Within rev-vdW-DF2, a two-dimensional (2D) nanosheet of Ga$_{2}$SSe in No. 160 (1L) (remark: doubtful) is found to have an ionization energy of 6.12 eV.
A thin film exposing the (10$\bar{1}$0) face of In$_{2}$Rh (~13 Å thick, outermost In replaced by Al) was studied in DFT-PBEsol, where its work function equals 4.40 eV.
Within hybrid DFT (HSE06), RuSc$_{2}$Zn$_{4}$ in No. 129 is found to have a density of states within about 0.4 eV of the Fermi level of 0.157 states/eV per atom.
Within optB88-vdW, substitutional cadmium on the gold site in AuCaPd in No. 12 (1 out of 12) is found to have a density of states within about 0.4 eV of the Fermi level of 0.372 states/eV per atom.
A two-dimensional (2D) nanosheet of ditungsten trinitride in No. 194 (3-layer) was studied in r2SCAN+D3(BJ), where its mean distance to the nearest neighbour equals 2.045 Å, its height between the outermost atoms equals 20.55 Å and its mean spacing of the layers equals 7.707 Å.
PtNi2CuAl4 in P4mm was studied in vdW-DF (remark: doubtful: it includes the strain energy of another functional's geometry), where its energy of formation equals -0.56 eV/atom.
Substitutional oxygen on the nitrogen site in NTi$_{4}$ in No. 65 (1 out of 6) was studied in HSEsol, where its density of states within about 0.4 eV of the Fermi level equals 0.384 states/eV per atom.
the Ni$_{2}$W(10$\bar{1}$0) surface in No. 191 (thickness t = 3.5 Å) was studied in DFT (r2SCAN), where its density of states within about 0.2 eV of the Fermi level equals 0.870 states/eV per atom, its spin polarisation near the Fermi level equals -36.84 % and its largest spin moment on one atom equals 0.744 μB.
Substitutional aluminum on the germanium site in Bi$_{2}$Ge$_{2}$MgPt$_{7}$ in No. 69 (1 out of 4) was studied in DFT (r2SCAN), where its density of states within about 0.4 eV of the Fermi level equals 0.504 states/eV per atom.
VSn in I4/mmm was studied in DFT-PBEsol, where its density of states within about 0.2 eV of the Fermi level equals 0.742 states/eV per atom and its mean Fermi velocity equals 3.093 10⁵ m/s.
AgGa$_{6}$Sr in No. 123 was studied in hybrid DFT (HSE06), where its calculated band gap equals 0.00 eV.
the Cd$_{4}$MgTe$_{5}$(11$\bar{2}$0) surface in No. 160 (thickness t = 6.9 Å) was studied in SG4 (remark: doubtful: it includes the strain energy of another functional's geometry), where its surface energy equals 0.27 J/m2.
Within DFT-PBEsol, the CrF$_{6}$Sr(11$\bar{2}$0) surface in No. 166 (thickness t = 7.1 Å) is found to have a density of states within about 0.2 eV of the Fermi level of 0.903 states/eV per atom, a spin polarisation near the Fermi level of 100 % and a largest spin moment on one atom of 1.560 μB.
Within DFT-PBEsol, Zr4TiZn in Cmmm (remark: without LO-TO splitting) is found to have a top optical phonon of 221 cm-1.
Within DFT-PBEsol, Ga5N2P2Sb in R3m (remark: doubtful) is found to have a density of states within about 0.2 eV of the Fermi level of 0.207 states/eV per atom.
Substitutional fluorine on the oxygen site (site 3 of 4) in Mg$_{3}$O$_{7}$Zn$_{4}$ in No. 5 (1 out of 14) was studied in DFT-PBEsol, where its substitution energy equals 0.32 eV.
The (110) surface of FeIrCo4 in Pmmm (6.2 Å film) was studied in DFT-PBEsol (remark: not the ground state), where its work function equals 5.24 eV.
MgPt$_{2}$Si$_{2}$Sr in No. 164 was studied in PET-OMAD-S (machine-learned potential) (remark: without LO-TO splitting), where its top optical phonon equals 333 cm-1.
A neutral Ga vacancy in TiNb2Ga4 in I4/mmm (28-atom cell) was studied in HISS, where its density of states within about 0.4 eV of the Fermi level equals 0.354 states/eV per atom.
A neutral Zn-on-La antisite (next to 4 Si and 3 Zn) in La2ZnSi in P21/m (32-atom cell, from the pure elements) was studied in DFT (r2SCAN), where its defect formation energy equals 2.06 eV.
Substitutional antimony on the arsenic site in As$_{2}$Ge$_{2}$Te$_{5}$ in No. 164 (1 out of 8) was studied in DFT (LDA) (remark: doubtful: it includes the strain energy of another functional's geometry), where its substitution energy equals -0.12 eV.
NbO$_{5}$V in No. 11 was studied in hybrid DFT (HSE06), where its volume equals 13.1 Å³/atom.
Within PET-OMat-S (machine-learned potential), the AsPSr$_{2}$Zn(100) surface in No. 36 (thickness t = 4.2 Å) is found to have a surface energy of 0.71 J/m2.
The (10-10) surface of MgY3N in R-3c (5.9 Å film) was studied in BEEF-vdW, where its work function equals 3.11 eV.
Within PET-OMat-S (machine-learned potential), Sc$_{4}$Zn in No. 139 is found to have a shear modulus (Hill average) of 28.10 GPa, a Young's modulus (Hill average) of 72.16 GPa, an elastic constant C11 of 87.32 GPa, an elastic constant C12 of 35.43 GPa, an elastic constant C13 of 46.30 GPa and an elastic constant C33 of 71.19 GPa.
Within DFT (r2SCAN), γ-trigermanium tetranitride is found to have a Vickers hardness (empirical estimate) of 27.19 GPa, a longitudinal speed of sound in a polycrystal of 8.646 km/s, a transverse speed of sound in a polycrystal of 5.246 km/s and an elastic Debye temperature of 802.9 K. Experiment gives Ge3N4 (Fd-3m) a Vickers hardness of 28 GPa (load 1 N).
the AlTi$_{2}$(10$\bar{1}$0) surface in No. 194 (thickness t = 11.7 Å) was studied in DFT (r2SCAN), where its work function equals 3.96 eV.
Within DFT-PBEsol, substitutional platinum on the iridium site in Al$_{3}$Hf$_{2}$Ir in No. 194 (1 out of 6) is found to have a density of states within about 0.4 eV of the Fermi level of 0.819 states/eV per atom.
Within SOGGA, La$_{4}$SbTe$_{7}$ in No. 115 (remark: doubtful) is found to have a density of states within about 0.4 eV of the Fermi level of 0.213 states/eV per atom.
ZrSnO4 in I41md was studied in DFT-PBEsol, where its volume equals 12.5 Å³/atom.
A neutral copper-on-tin antisite in Ag$_{2}$CuSe$_{4}$Sn in No. 82 (32-atom host supercell, chemical potentials taken from the elemental phases) was studied in GAM (remark: doubtful: it includes the strain energy of another functional's geometry), where its defect formation energy equals 1.64 eV.
the LaMg$_{5}$Sr$_{4}$(110) surface in No. 123 (thickness t = 11.5 Å) was studied in HSE12s, where its work function equals 2.81 eV.